At the MACE-MPA-0 (machine-learned potential) level, MoIrNi intermetallic (P21/m) shows a volume of 13.6 Å³/atom.
At the DFT-r2SCAN level, hafnium indium carbide (Hf2In2C) (R-3m) (+3% equibiaxial strain in (0001)) shows a volume of 20.4 Å³/atom.
According to DFT (LDA), Cs2NaScCl6 double perovskite has a volume of 26.4 Å³/atom.
At the PET-MAD-S 1.6 (machine-learned potential) level, TiWPt2Al4 intermetallic (Pmm2) (-1% equibiaxial strain in (001)) shows a volume of 15.0 Å³/atom.
At the DFT-PBEsol level, YbPt5 intermetallic (P6/mmm) (uniaxial strain ∥ [0001]: +0.8%) shows a volume of 17.6 Å³/atom.
According to PET-OMat-S+D3(BJ) (machine-learned potential), C4H8N2O2Se (P-1) has a volume of 9.7 Å³/atom.
At the DFT-r2SCAN level, Ca2ScTaO6 (P4/mmm) shows a volume of 12.9 Å³/atom.
According to DFT-PBEsol, PbZn5Se4Te2 (P3m1) has a volume of 26.5 Å³/atom.
According to DFT-r2SCAN, Ir5Pt3Ni2 intermetallic (Cm) (Cm-ordered, unlike-pair fraction 48%) has a volume of 13.9 Å³/atom.
According to DFT-PBEsol, lithium aluminum tantalum oxide (LiAl2TaO6) (R-3) has a volume of 10.2 Å³/atom.
At the DFT-PBEsol level, cubic antiperovskite Ba3SnO shows a volume of 31.3 Å³/atom. In the lab, it shows a volume of 32.34 Å³/atom (diffraction).
According to r²SCAN+D3(BJ), niobium oxide (NbO2) (Fmm2) has a volume of 12.5 Å³/atom. Experimentally, NbO2 (I41/a) has a volume of 11.72 Å³/atom (diffraction).
At the r²SCAN+D3(BJ) level, yttrium niobium oxide (Y3NbO7) (Cmcm) shows a volume of 12.9 Å³/atom.
According to DFT-PBEsol, Mg4Rh2CoAu (R-3m) has a volume of 14.8 Å³/atom.
According to DFT-HSE06, zinc vanadium oxide (Zn3V2O8) (R-3m) (+2% equibiaxial strain in (0001)) has a volume of 11.4 Å³/atom.
At the DFT-r2SCAN level, Sc4RhCo2Cd intermetallic (R-3m) shows a volume of 17.6 Å³/atom.
According to DFT-r2SCAN, lead oxide (Pb3O4) (Pbam) has a volume of 17.0 Å³/atom. Experiment gives Pb3O4 (P42/mbc) a volume of 18.20 Å³/atom (293 K, diffraction).
According to MACE-MPA-0 (machine-learned potential), magnesium cadmium zinc oxide (MgCdZn2O4) (P3m1) has a volume of 13.4 Å³/atom.
At the DFT-r2SCAN level, Cu6V2S4TeSe3 (Cm) shows a volume of 21.0 Å³/atom.
According to DFT-PBEsol, Fe2CoNi (P4/mmm) (-1.5% biaxial strain in the (110) plane) has a volume of 10.8 Å³/atom.
At the PET-OMAD-S (machine-learned potential) level, BaWO4 (Cmcm) shows a volume of 14.0 Å³/atom.
At the PET-OMat-S (machine-learned potential) level, beryllium mercury telluride (BeHg4Te5) (I-4) (+0.8% equibiaxial strain in (001)) shows a volume of 33.6 Å³/atom.
According to SevenNet-l3i5 (machine-learned potential), WCu12 intermetallic (Im-3) has a volume of 12.6 Å³/atom.
At the MACE-MPA-0 (machine-learned potential) level, barium cadmium sulfide (Ba2CdS3) (Pnma) shows a volume of 29.1 Å³/atom. Experimentally, it has a volume of 27.77 Å³/atom (diffraction).